Calculated properties

With DFT (LDA), we obtain for B32 LiGa (remark: without LO-TO splitting) an ω_max(Γ) of 394 1/cm.

Calculations on ZrW4C5 (P-6m2) with MACE-MPA-0 (machine-learned potential) (remark: without LO-TO splitting) yield an ω_max(Γ) of 629 1/cm.

Calculations on VCr7N8 (No. 156) with SevenNet-0 (machine-learned potential) (remark: doubtful; without LO-TO splitting) yield an ω_max(Γ) of 573 1/cm.

With SevenNet-l3i5 (machine-learned potential), we obtain for SnSi2C3 (P3m1) (remark: without LO-TO splitting) an ω_max(Γ) of 911 1/cm.

Calculations on GaBNAs (No. 187) (-1% uniaxial strain along [11-20]) with PET-OMAD-S+D3(BJ) (machine-learned potential) (remark: without LO-TO splitting) yield an ω_max(Γ) of 926 1/cm.

With PET-OMat-S (machine-learned potential), we obtain for Na2NiCl4 (No. 141) (remark: without LO-TO splitting) an ω_max(Γ) of 263 1/cm.

Calculations on GeCO4 (No. 3) with SevenNet-0 (machine-learned potential) (remark: without LO-TO splitting) yield an ω_max(Γ) of 1158 1/cm.

Calculations on GaAlNP (No. 156) (-3% uniaxial strain along [11-20]) with DFT-PBE (remark: without LO-TO splitting) yield an ω_max(Γ) of 649 1/cm.

Calculations on WMoS2Te2 (No. 187) (+0.5% uniaxial strain along [0001]) with PET-OMAD-S+D3(BJ) (machine-learned potential) (remark: without LO-TO splitting) yield an ω_max(Γ) of 426 1/cm.

Calculations on rocksalt tantalum carbide (No. 225) (at 5 GPa) with PET-OMAD-S (machine-learned potential) (remark: without LO-TO splitting) yield an ω_max(Γ) of 580 1/cm.

With DFT (LDA), we obtain for dhcp aluminum (No. 194) (remark: without LO-TO splitting) an ω_max(Γ) of 321 1/cm.

With DFT-PBEsol, we obtain for ZrRuN2 (No. 166) (+2.4% shear strain between [0001] and [1-100]) (remark: without LO-TO splitting) an ω_max(Γ) of 627 1/cm.

With DFT (LDA), we obtain for PtNiSi (No. 216) (remark: without LO-TO splitting) an ω_max(Γ) of 382 1/cm.

Measurements on unstrained ZrO2 (tetragonal, P42/nmc) find a highest zone-centre phonon of 648 cm⁻¹ (powder, Raman spectroscopy). Calculations on ZrO2 (P42/nmc) (+2.4% biaxial strain in the (001) plane) with rigid-ion Morse (force field) (remark: doubtful; without LO-TO splitting) yield an ω_max(Γ) of 726 1/cm.

Calculations on rocksalt yttrium arsenide (No. 225) (-2.25% uniaxial strain along [001]) with rSCAN (remark: without LO-TO splitting) yield an ω_max(Γ) of 207 1/cm.

Calculations on a sheet of ZrSSe (+2% biaxial strain in its plane) with SevenNet-0 (machine-learned potential) (remark: without LO-TO splitting) yield an ω_max(Γ) of 298 1/cm.